Simulation summary

| formula | space group | case | experiment | theory | result |
|---|---|---|---|---|---|
| As5 B6 Sb1 | Pm | Ga_B (site 6 of 6), 1 in every 24 substituted | - | ωB97X | calculated widest gap near the Fermi level 5.774 eV; calculated gap between filled and empty levels 5.774 eV |
| Ba2Zr3O8 | C2/m | Hf substituting for Zr (site 1 of 2), 1 in 6 | - | DFT-r2SCAN | calculated widest gap near the Fermi level 4.443 eV; calculated gap between filled and empty levels 4.443 eV |
| Y2Sc4InN7 | R-3m | - | - | DFT-r2SCAN | calculated widest gap near the Fermi level 0.692 eV; calculated gap between filled and empty levels 0.692 eV |
| Fe2TiO5 | C2/c | Zr substituting for Ti, 1 in 4 | undoped Fe2TiO5 (pseudobrookite, Cmcm): band gap = 2.3 eV (single crystal, approximate value) | DFT-HSE06 | calculated widest gap near the Fermi level 3.418 eV; calculated gap between filled and empty levels 3.418 eV; net spin moment of the cell 0.000 μB; largest spin moment on one atom 4.035 μB |
| ordered GaP0.5As0.5 | P21/m | neutral V_Ga (next to 1 As, 1 Ga and 2 P), 32-atom host supercell | undoped GaP0.5As0.5 (alloy, F-43m): band gap = 2.0 eV (300 K) | DFT-HSE06 | calculated widest gap near the Fermi level 0.773 eV; calculated gap between filled and empty levels 0.000 eV |
| Al2 In1 P3 | R3 | Pb_Al (site 1 of 2), 1 in every 16 substituted | - | DFT-HSE06 | calculated widest gap near the Fermi level 1.119 eV; calculated gap between filled and empty levels 0.455 eV; net spin moment of the cell 1 μB; largest spin moment on one atom 0.172 μB |
| NaAuI4O12 | P1 | - | band gap = 2.6 eV | r²SCAN+D3(BJ)-ATM | calculated widest gap near the Fermi level 2.675 eV; calculated gap between filled and empty levels 2.675 eV |
| Cs3GeF7 | P4/mbm | neutral Cs vacancy (10-fold site), 44-atom cell | - | DFT-PBEsol | calculated widest gap near the Fermi level 5.503 eV; calculated gap between filled and empty levels 0.000 eV |